Calculated properties

Bi2Sb2Ga2Te9 (#12), atomically thin sheet, N = 2 layers
functional: SG4
remark: doubtful: the gap is so narrow that the bands may be crossed or inverted
calculated band gap: 0.09 eV

CuZn11Ca2Ge4 (#139)
functional: PBEsol
formation energy: -0.19 eV per atom

SbAsO3, neutral As-on-Sb antisite in a sheet, 30-atom supercell
functional: HSE06
calculated widest gap near the Fermi level: 5.299 eV
calculated gap between filled and empty levels: 5.299 eV

Ca2Ta2O7 (Fd-3m), Pt substituting for Ta, 1 in 8
functional: r2SCAN
lattice constant a: 10.41 Å
mean distance from the doped site to its 6 nearest neighbours: 1.987 Å
change in volume per atom: -0.729 %

Ti2ZrHfSe8 (#12), atomically thin sheet, N = 2 layers
functional: rVV10
work function: 5.48 eV

Al3Ni2Ru3Ti2 (#99)
functional: r2SCAN
lattice constant a: 3.027 Å
lattice constant c: 14.49 Å

(100)-oriented SnPbSe2 surface (#65), t_film = 10.6 Å
functional: PBEsol
remark: doubtful
work function: 4.27 eV

PtN2 (#205), Zr incorporated on the Pt sublattice, 1 in every 8 substituted
functional: HSE06
calculated widest gap near the Fermi level: 1.582 eV
calculated gap between filled and empty levels: 1.582 eV

Cs4KLiFe2F12 (R-3m), Pb substituting for Fe, 1 in 4
functional: r2SCAN
substitution energy: 2.67 eV

Bi2Se2Te (Immm), (100) surface, 12.7 Å film
functional: r2SCAN+D3(BJ)
calculated band gap: 1.04 eV
measured: bulk Bi2Se2Te (alloy, R-3m): band gap 0.25 eV (ARPES at 10-80 K)

Hf2O (#58), N incorporated on the O sublattice, 1 in every 8 substituted
functional: r2SCAN
lattice constant a: 5.077 Å
lattice constant b: 5.695 Å
lattice constant c: 3.165 Å
mean distance from the doped site to its 6 nearest neighbours: 2.237 Å
change in volume per atom: 0.093 %

PtTiO4 (#109), P incorporated on the O sublattice (next to 2 Pt and 1 Ti), 1 in every 24 substituted
functional: r2SCAN
substitution energy: 3.66 eV

RhPS (#198)
functional: BEEF-vdW
volume: 15.5 Å³ per atom

AlInPSb (#17)
functional: r2SCAN
formation energy: -0.34 eV per atom

InGaAsSb (P3m1)
functional: SevenNet-l3i5 (machine-learned potential)
shear modulus (Hill average): 19.42 GPa
Young's modulus (Hill average): 50.50 GPa
elastic constant C11: 68.02 GPa
elastic constant C12: 27.70 GPa
elastic constant C13: 28.42 GPa
elastic constant C33: 74.56 GPa

TiWNb2O8 (#65)
functional: r2SCAN+D3(BJ)-ATM
density of states within about 0.4 eV of the Fermi level: 0.362 states/eV per atom